Computed values

GaAuSe2 (No. 84) by DFT (LDA) -> wavenumber of the lowest-lying optical phonon at the Brillouin zone centre (negative if imaginary) 39.90 cm-1
CdZn3Hg2Se6 (No. 1) by hybrid DFT (HSE06) -> cell volume per atom 26.0 Å3/atom
V4NbZr (No. 216), +1% axial strain in the [111] direction by hybrid DFT (HSE06) -> cell volume per atom 15.4 Å3/atom
Ru2MoTi3 (No. 123) by DFT (r2SCAN) -> cell volume per atom 14.8 Å3/atom
AuFeF6 (No. 148) by hybrid DFT (HSE06) -> cell volume per atom 14.6 Å3/atom
Ag2ZnGa (Cmmm) by hybrid DFT (HSE06) (remark: doubtful: it relaxed to a cell whose proportions differ from the given one's by over 8%) -> formation energy per atom 0.00 eV atom⁻¹
SrPt2GeAl (No. 119) by DFT (r2SCAN) -> mean density of states in a window of roughly ±0.2 eV centred on EF 0.440 states/eV per atom, direction-averaged Drude plasma frequency 5.522 eV, in-plane Drude plasma frequency 6.343 eV, unscreened plasma frequency along c 3.316 eV, orientation-averaged ρλ product 12.13 10⁻¹⁶ Ω m², ab-plane ρ × λ 9.187 10⁻¹⁶ Ω m²
In2AgLiSe2S2 (No. 5) by hybrid DFT (HSE06) -> average distance from S to its 4 nearest neighbors 2.501 Å, average distance from Se to its 4 nearest neighbors 2.605 Å
CaK2Ge2S4 (No. 12) by DFT (r2SCAN) (remark: doubtful) -> ⟨ε∞⟩ 6.104, orientationally averaged refractive index in the long-wavelength limit 2.471
Al2Nb2Zr (No. 127) by DFT (r2SCAN) -> cell volume per atom 18.1 Å3/atom
GaLuO3 (No. 74) by LAK (remark: doubtful: it includes the strain energy of another functional's geometry) -> formation energy per atom -2.95 eV atom⁻¹
Nb6C2ON3 (No. 8), (001)-plane biaxial strain: +1.2% by DFT (r2SCAN) -> mean density of states in a window of roughly ±0.4 eV centred on EF 0.149 states/eV per atom, energy relative to the unstrained structure 5.661 meV atom⁻¹, average in-plane normal stress (+ tensile, − compressive) 6.381 GPa
hexagonal Mn3Sn (P63/mmc) by HSEsol -> theoretical bandgap energy 0.00 eV [measured: band gap = 0 eV (a metal, no gap)]
HfBaN2 (No. 129) by hybrid DFT (HSE06) -> theoretical bandgap energy 2.28 eV [measured: band gap = 2.17 eV (polycrystal, optical absorption edge)]
PbSnIn2 (No. 119), -1% axial strain in the [010] direction by PET-OMAD-S (machine-learned potential) (remark: doubtful: it relaxed to a cell whose proportions differ from the given one's by over 8%) -> cell volume per atom 27.0 Å3/atom
SnNi3N (No. 221), biaxially strained by +3% in the (111) plane, cell otherwise fixed by hybrid DFT (HSE06) -> theoretical bandgap energy 0.00 eV
Al3AsSb2 (No. 156) by DFT (r2SCAN) (remark: without LO-TO splitting) -> highest-frequency Γ mode without LO–TO splitting 361 cm-1
TiPtSSe3 (P3m1) by rVV10 -> wavenumber of the lowest-lying optical phonon at the Brillouin zone centre (negative if imaginary) 31.16 cm-1
RhIr3P4S4 (No. 146) by DFT (LDA) -> theoretical bandgap energy 1.86 eV
molybdenum dinitride (MoN2) (No. 187), biaxially strained by -3% in the (0001) plane, cell otherwise fixed by B1WC -> theoretical bandgap energy 1.84 eV
Ca3AsF3 (P21/m) by SevenNet-0 (machine-learned potential) -> cell volume per atom 22.1 Å3/atom
InIrHfMg (No. 216) by hybrid DFT (HSE06) -> electron effective mass m* 0.91 m_0
GaCuPt2 (No. 225) by DFT (LDA) -> formation energy per atom -0.44 eV atom⁻¹
ScMnNiPt (F-43m) by DFT (LDA) -> cell volume per atom 14.3 Å3/atom